DFT results

Experiment gives GeS2 (Fdd2) a = 11.66, b = 22.34, c = 6.86 Å (diffraction, on the paper's own axes). We ran PBE+D3 on orthorhombic germanium disulfide [No. 43] and found that its lattice constant a is 11.787 Å, its lattice constant b is 22.532 Å and its lattice constant c is 6.832 Å.
In experiments on HgCl (I4/mmm), a = 4.46, c = 10.91 Å (HgCl type). We ran MS2 on tetragonal mercury(I) chloride [No. 139] and found that its lattice constant a is 4.545 Å and its lattice constant c is 10.981 Å.